monoclinic ZnNi<sub>4</sub>O<sub>7</sub> (C2/c) by PBE+U => V/N 12.3 Å³/atom
TlCoVO4 (Cm) by PBE+U => V/N 12.6 Å³/atom
tetragonal SrCaHfRuO<sub>6</sub> (I-4) by GGA-PBEsol => V/N 12.3 Å³/atom
ZrSe2 (P-3m1) by GFN1-xTB (tight binding) (remark: doubtful: it relaxed to a cell whose proportions differ from the given one's by over 8%) => V/N 24.5 Å³/atom
rhombohedral InGaPSb (R3m) by GGA-PBE => V/N 28.1 Å³/atom
tetragonal ordered Hf<sub>0.5</sub>Zr<sub>0.5</sub>O<sub>2</sub> (I4<sub>1</sub>/a), +2% biaxial strain in the (001) plane by r2SCAN meta-GGA => V/N 11.5 Å³/atom
tetragonal K<sub>2</sub>TaSbO<sub>6</sub> (P4/mmm), +1% uniaxial strain along [110] by SevenNet-0 (machine-learned potential) => V/N 13.2 Å³/atom
tetragonal TiNbNi<sub>4</sub>Al<sub>2</sub> (P4/mmm) by GGA-PBE => V/N 13.1 Å³/atom
trigonal MgZn<sub>5</sub>O<sub>6</sub> (P-3m1), -2% uniaxial strain along [11-20] by rigid-ion Morse (force field) => V/N 9.0 Å³/atom
tetragonal Ga<sub>2</sub>AlAs<sub>3</sub> (I-4m2) by AM05 => V/N 22.9 Å³/atom
trigonal WMo<sub>2</sub> (P-3m1) by EAM (force field) => V/N 15.8 Å³/atom
orthorhombic ordered MnSe<sub>0.75</sub>Te<sub>0.25</sub> (Pmm2), -2.4% uniaxial strain along [100] by GGA-PBE => V/N 19.9 Å³/atom
cubic PbZrO<sub>3</sub> by r2SCAN meta-GGA => V/N 14.4 Å³/atom [experiment: PbZrO3 (Pbam): volume = 14.25 Å³/atom (300 K, diffraction)]
TiSn3S6Se2 (Cm), +2.4% biaxial strain in the (001) plane by PET-MAD-S 1.6+D3(BJ) (machine-learned potential) => V/N 24.0 Å³/atom
trigonal TaVN<sub>2</sub> (P3m1) by GGA-PBE => V/N 12.0 Å³/atom
Al2TiO5 (Cmc21), +2% uniaxial strain along [010] by GGA-PBEsol => V/N 10.3 Å³/atom
SiSn (Fm-3m) by SevenNet-l3i5 (machine-learned potential) => V/N 22.7 Å³/atom
body-centered cubic Sn by GGA-PBE => V/N 28.5 Å³/atom [experiment: Sn (I41/amd): volume = 27.05 Å³/atom (diffraction)]
B27 TiSi, at 7.5 GPa by GGA-PBEsol => V/N 13.9 Å³/atom
tetragonal ordered Sn<sub>0.25</sub>Si<sub>0.75</sub> (P-4m2) by PET-MAD-S 1.6 (machine-learned potential) => V/N 23.5 Å³/atom
hexagonal CrNbS<sub>4</sub> (P-6m2) by rVV10 (remark: doubtful) => V/N 18.4 Å³/atom
Co5Pd3 (C2/m), -3% uniaxial strain along [010] by MEAM (force field) => V/N 12.6 Å³/atom
trigonal PbSiGe<sub>2</sub> (P3m1), +1% biaxial strain in the (0001) plane by GGA-PBEsol => V/N 26.3 Å³/atom
hexagonal Sc<sub>2</sub>H<sub>3</sub>P<sub>3</sub>O<sub>9</sub> (P6<sub>3</sub>/m) by GGA-PBE => V/N 14.5 Å³/atom [experiment: volume = 13.52 Å³/atom (293 K, diffraction)]
rhombohedral AgMo<sub>3</sub> (R-3m) by PET-OMat-S (machine-learned potential) => V/N 16.2 Å³/atom
In2PAs (P3m1) by PBE+D3 => V/N 27.6 Å³/atom
orthorhombic ordered Ge<sub>0.5</sub>Si<sub>0.5</sub>O<sub>2</sub> (Ima2), at 3 GPa by GGA-PBE => V/N 16.1 Å³/atom
PbCdTe2 (P3m1) by PET-OMat-S (machine-learned potential) => V/N 42.2 Å³/atom
rhombohedral In<sub>3</sub>Ga<sub>4</sub>P<sub>7</sub> (R3m), -1.5% biaxial strain in the (0001) plane by GGA-PBEsol => V/N 21.8 Å³/atom
Rb2ClBr (P4/mmm), +1.5% biaxial strain in the (001) plane by PET-OMAD-S (machine-learned potential) => V/N 32.4 Å³/atom
orthorhombic HfTi<sub>3</sub>C<sub>2</sub>N<sub>2</sub> (Pmm2), +1.5% uniaxial strain along [010] by PET-OMAD-S (machine-learned potential) => V/N 10.3 Å³/atom
La2PdSi6 (Amm2) by GGA-PBEsol => V/N 19.9 Å³/atom